First-principles data

Q: What does MACE-MPA-0 (machine-learned potential) give for CuCoTi<sub>2</sub> [P4/mmm]?
A: The bulk modulus is 132 GPa.

Q: What does rigid-ion Morse (force field) give for Zn<sub>2</sub>SiO<sub>4</sub>-II (P = 7.5 GPa) (remark: doubtful: it relaxed to a cell whose proportions differ from the given one's by over 8%)?
A: The volume is 11 Å³/atom.
In experiments on Zn2SiO4 (R-3) at ambient pressure, the volume is 12.52 Å³/atom (diffraction).

Task: estimate the SevenNet-l3i5 (machine-learned potential) result for ordered YSi<sub>1.25</sub>Ge<sub>0.75</sub> [C2].
Answer: lowest optical phonon at the zone centre (negative if imaginary) 32.57 cm⁻¹

Q: What does HSE06 give for Pb<sub>2</sub>SrTe<sub>3</sub> [Immm] (constrained to the SrSn<sub>2</sub>Te<sub>3</sub> lattice)?
A: The calculated band gap is 1.6 eV.

Q: What does r²SCAN give for ordered Hf<sub>0.625</sub>Zr<sub>0.375</sub>N [P2/m] (-0.75% equibiaxial strain in (001))?
A: The lattice constant a is 5.532 Å, the lattice constant b is 3.182 Å, the lattice constant c is 10.71 Å, the density is 11.43 g/cm³, the mean distance to the nearest neighbour is 2.242 Å and the shortest distance from Hf to its first shell of neighbours is 2.225 Å.

Task: estimate the MACE-MPA-0 (machine-learned potential) result for LuMg<sub>2</sub>SbO<sub>6</sub> [C2/m].
Answer: energy of formation -2.6 eV/atom

Task: estimate the PBEsol result for CrNbZrC [P-6m2].
Answer: energy of formation -0.1 eV/atom

Task: estimate the HSE06+D3 result for C<sub>4</sub>H<sub>20</sub>Cl<sub>6</sub>Ir<sub>2</sub>O<sub>6</sub> [P-1].
Answer: calculated band gap 3.7 eV

Task: estimate the B3LYP result for In5Ga3P4As4 [Cm] (+1% biaxial strain in the (010) plane).
Answer: calculated smallest direct gap 1.127 eV

Task: estimate the r²SCAN result for GaCuSiTe<sub>4</sub> [I-4].
Answer: mean electron mass 0.45 m_e

Task: estimate the r²SCAN result for C<sub>8</sub>H<sub>4</sub>P<sub>2</sub> [P2<sub>1</sub>/c] (remark: doubtful).
Answer: mean electron mass 1.44 m_e

Task: estimate the PBEsol result for Cu<sub>2</sub>SiSe<sub>3</sub> [Cm] (Cm ordered phase, 50% dissimilar pairs) (remark: doubtful: it relaxed to a cell whose proportions differ from the given one's by over 8%).
Answer: density of states within about 0.4 eV of the Fermi level 0.298 states/eV per atom and energy relative to the Imm2 order 83.55 meV/atom